Simulation summary

beta-KrF2 (space group P42/mnm) | B1WC | calculated smallest direct gap: 5.158 eV
NaBaTiBiO₆ (space group #216), +0.5% (001) biaxial strain | DD-RSH-CAM | calculated smallest direct gap: 3.099 eV
InGa₆P₄As₃ (space group #160) | hybrid DFT (HSE06) | calculated smallest direct gap: 1.653 eV | hole mass (harmonic mean over directions): 0.230 m_e
NbNO2F6 (space group C2/m), at 1.5 GPa | HSE06+D3(BJ) | calculated smallest direct gap: 6.057 eV
Sr₂AlBiO₆ (space group #87) | MS2 | calculated smallest direct gap: 1.313 eV
MgGa2HfO6 (space group R3), +3% uniaxial strain along [0001] | hybrid DFT (HSE06) | calculated smallest direct gap: 5.200 eV | energy relative to the unstrained cell: 6.899 meV/atom | uniaxial stress, positive in tension: 7.193 GPa
NbVO₅ (space group #129) | mTASK | calculated smallest direct gap: 2.592 eV
NaCu₂InTiSe₄ (space group #111), same cell size and shape as Cu₂AgInTiSe₄ | hybrid DFT (HSE06) | calculated smallest direct gap: 1.990 eV
In₄Al₂Sb₃As₃ (space group #115) | hybrid DFT (HSE06) | calculated smallest direct gap: 0.501 eV
C14H4S12 (space group P-1), +3% uniaxial strain along [010] | M06-HF (remark: doubtful: the cells may differ in a second way, such as a distortion that only some of them made, so their differences needn't come from the stated change) | calculated smallest direct gap: 7.138 eV
calcium molybdenum oxide (space group #125) | B3PW91 | calculated smallest direct gap: 4.841 eV | median energy of the optical transitions: 9.460 eV [experimental value: CaMoO4 (I41/a): band gap = 3.87 eV (powder, optical band gap)]
ordered Ge₀.₂₅Si₀.₇₅O₂ (space group #65), same cell size and shape as SnSi₃O₈ | hybrid DFT (HSE06) | calculated smallest direct gap: 4.709 eV
Ba2BiTaO6 (space group C2/m), +3% biaxial strain in the (010) plane | CAM-B3LYP | calculated smallest direct gap: 6.422 eV [experimental value: Ba2BiTaO6 (R-3): band gap = 3.2 eV (film, 40 nm, optical absorption)]
ZnN₆ (space group #5) | hybrid DFT (HSE06) | calculated smallest direct gap: 5.206 eV | hole mass (harmonic mean over directions): 1.862 m_e
In6AsP5 (space group P31m), +1.5% shear strain between [11-20] and [1-100] | hybrid DFT (HSE06) | calculated smallest direct gap: 1.235 eV | energy relative to the unstrained cell: 0.625 meV/atom | shear stress: 0.512 GPa
Al7P6Sb (space group Cm) | DFT (r2SCAN) | calculated smallest direct gap: 0.865 eV
CdZrN₂ (space group #141) | HSEsol | calculated smallest direct gap: 2.744 eV | hole mass (harmonic mean over directions): 0.526 m_e
ordered ZnS₀.₅Se₀.₂₅Te₀.₂₅ (space group #156), +2% uniaxial deformation along [0001], cell otherwise fixed | HSE06@PBE | calculated smallest direct gap: 0.946 eV
Zr₃Si₅C₈ (space group #156) | hybrid DFT (HSE06) | calculated smallest direct gap: 1.477 eV
ordered MgSe₀.₁₂₅Te₀.₈₇₅ (space group #42) | hybrid DFT (HSE06) | calculated smallest direct gap: 3.146 eV | hole mass (harmonic mean over directions): 0.727 m_e
Sc₂Bi₂Sb₂Te₉ (space group #8), external pressure of 4 GPa | HSE06+D3(BJ) | calculated smallest direct gap: 0.901 eV
scandium orthoniobate (space group #115) | GW (G0W0@HSE06) | calculated smallest direct gap: 3.728 eV [experimental value: ScNbO4 (P2/c): optical gap = 4.8 eV (from a fit with excitons, not a Tauc plot, at room temperature, by diffuse reflectance, on a powder)]
SrSiTaVO8 (space group P3) | hybrid DFT (HSE06) | calculated smallest direct gap: 4.652 eV
LaRhH6 (space group R-3m) | hybrid DFT (HSE06) | calculated smallest direct gap: 3.240 eV | hole mass (harmonic mean over directions): 0.365 m_e | shear modulus (Hill average): 46.56 GPa | Young's modulus (Hill average): 114.2 GPa | elastic constant C11: 149.3 GPa | elastic constant C12: 38.49 GPa